LDA run on Ge₂Si₅C (Pmm2) (remark: doubtful: it includes the strain energy of another functional's geometry) finished: formation energy = 0.19 eV per atom
GGA-PBEsol run on Co₂PtAl₃ (P4/mmm) finished: formation energy = -0.72 eV per atom
WC run on eta-AuSn₄ (Ccce) finished: formation energy = -0.10 eV per atom [observed: AuSn4 (Aea2): formation enthalpy = -39.5 kJ/mol, or -0.08188 eV/atom (solution calorimetry)]
HSE06 run on GeBiO2I (I4mm) finished: formation energy = -0.96 eV per atom